Calculated properties

[LDA] ordered InP0.5Sb0.5 (space group Cm): electronic DOS in a window of about ±0.2 eV centered on the Fermi energy = 0.412 states/eV per atom
[r2SCAN] cristobalite-type boron orthophosphate, +2.25% (001) biaxial strain, out-of-plane dimension fixed: lowest zone-centre optic mode frequency (negative when imaginary) = 219.5 cm-1
[PET-OMAD-S (machine-learned potential)] ZnLiNaO2 (space group I4mm), under 7.5 GPa pressure: average volume per atom = 11.3 Å³ per atom
[LDA] Sn2NiCu2Ag3 (space group Pmm2), (010) plane strained biaxially by -0.5% (remark: doubtful): E_strain = 0.427 meV atom⁻¹
[WC] Sr2BiTaO6 (space group Amm2): average volume per atom = 16.8 Å³ per atom
[PBEsol] ordered Sn0.1Ge0.8Si0.1 (space group Cm), (001) plane strained biaxially by -1.5%: longest Sn bond length in the first coordination shell = 2.622 Å, out-of-plane strain normal to (001) = 0.957 %
[PBE] SnVS2Se2, two-dimensional (2D) nanosheet, uniaxial ΔL/L0 = -1.5% along the in-plane direction orthogonal to a shortest lattice vector: unit-cell edge length a = 3.487 Å, lattice parameter b = 6.414 Å, average distance from each atom to its closest neighbor = 2.478 Å, vertical distance between the top and bottom atoms = 3.275 Å, smallest first-neighbour distance of sulfur = 2.409 Å, longest S bond length in the first coordination shell = 2.601 Å
[r2SCAN] cubic silver tantalate, (001) plane strained biaxially by -1%: computed Eg (direct) = 2.542 eV
[PBEsol] NiAl5 (space group C2/m), -4.5% uniaxial strain along [100], other dimensions held: computed bandgap energy = 0.00 eV
[LDA] alpha-manganese monotelluride, (0001) plane strained biaxially by -3%: net magnetization = 0.00 μ_B/atom
[PBE] Al3NiLa (space group I4mm): stiffness matrix element C33 = 132.3 GPa, stiffness matrix element C44 = 50.98 GPa, unscreened plasma energy averaged over polarisation directions = 4.294 eV, Drude plasma frequency for light polarized in the basal plane = 4.397 eV, unscreened plasma frequency along c = 4.080 eV, ρ × λ (directional average) = 13.71 10⁻¹⁶ Ω m²
[MACE-MPA-0 (machine-learned potential)] ordered Sn1.5Ge1.5N4 (space group Imm2): lowest zone-centre optic mode frequency (negative when imaginary) = 105.3 cm-1
[r2SCAN] stannic selenide, two-dimensional (2D) nanosheet, +1.5% in-plane biaxial strain: hole effective mass (harmonic mean over directions) = 0.378 m_0, E_strain = 4.839 meV atom⁻¹, mean in-plane stress (σxx + σyy)/2 (negative in compression) = 1.198 N/m
[PBEsol] AlInO3 (space group R32), (10-10) plane strained biaxially by +1%: unit cell dimension c = 13.73 Å, density = 5.907 g/cc, average distance from each atom to its closest neighbor = 1.973 Å, smallest first-neighbour distance of indium = 2.073 Å, longest In bond length in the first coordination shell = 2.303 Å, out-of-plane strain normal to (10-10) = -0.807 %
[PBEsol] L12 Ag3Mg, (001) plane strained biaxially by +1%: lowest zone-centre optic mode frequency (negative when imaginary) = 103.2 cm-1
[PET-MAD-S 1.6 (machine-learned potential)] TaNbO5 (space group Pmn21), +1% uniaxial strain along [001]: average volume per atom = 13.9 Å³ per atom
[PBE] ordered PbSe0.5S0.5 (space group P4/mmm), +1.6% [001] uniaxial strain: average volume per atom = 29.0 Å³ per atom
[PBE] CdNiNd4 (space group F-43m): average volume per atom = 28.2 Å³ per atom
[GLLB-SC] ordered In0.25Ga0.25Al0.5N (space group P-42m), under 2.5 GPa pressure: computed bandgap energy = 3.21 eV
[PBEsol] BaSrTi2O6 (space group Pmm2) (remark: doubtful: it includes the strain energy of another functional's geometry): ΔHf = -3.20 eV atom⁻¹
[LDA] MoTiNa2O6 (space group R3), (0001) plane strained biaxially by -1.5%: average volume per atom = 10.6 Å³ per atom
[PET-OMat-S (machine-learned potential)] CoPdB (space group Ima2): average volume per atom = 10.4 Å³ per atom
[MS2] Mn2La2O3Se2 (space group I4/mmm), -3% [100] uniaxial strain: computed bandgap energy = 0.00 eV [measured: unstrained Mn2La2O3Se2 (I4/mmm): optical gap 1.38 eV (powder, absorption onset)]
[r2SCAN+D3(BJ)] copper(I) gallium oxide (space group I4mm), under 4 GPa pressure: average Fermi velocity = 3.794 10⁵ m/s
[MACE-MPA-0 (machine-learned potential)] ZrTi4N5 (space group I4/m) (remark: without LO-TO splitting): highest Γ-point phonon frequency = 589 cm-1
[PBEsol] YSe (space group Fm-3m), on the lattice of YS: electronic DOS in a window of about ±0.2 eV centered on the Fermi energy = 0.416 states/eV per atom, average Fermi velocity = 9.733 10⁵ m/s, unscreened plasma energy averaged over polarisation directions = 7.224 eV, ρ × λ (directional average) = 9.525 10⁻¹⁶ Ω m²
[PET-OMat-S (machine-learned potential)] NbW4 (space group C2/m): Voigt–Reuss–Hill shear modulus = 112.4 GPa, Young's modulus (Voigt–Reuss–Hill average) = 296.0 GPa, ν (Hill average) = 0.317, longitudinal sound speed in the polycrystalline material = 5.016 km s⁻¹, polycrystalline shear wave velocity = 2.598 km s⁻¹, Debye temperature from elastic constants = 340.0 K
[PBEsol] ZrLi2TeO6 (space group R3): electron effective mass = 0.80 m_0
[LDA] silver aluminum ditelluride (space group Amm2), under 0.5 GPa pressure: computed bandgap energy = 0.00 eV [measured: AgAlTe2 (chalcopyrite, I-42d) at ambient pressure: band gap 2.27 eV (300 K)]
[r2SCAN] perovskite potassium trifluoromagnesate (space group Pm-3m): computed Eg (direct) = 8.661 eV
[RPBE] V2NbHfO8 (space group P2): net magnetization = 0.25 μ_B/atom
[PBE] InSc2AlN4 (space group P-4m2), -2.25% uniaxial strain along [100]: average volume per atom = 13.8 Å³ per atom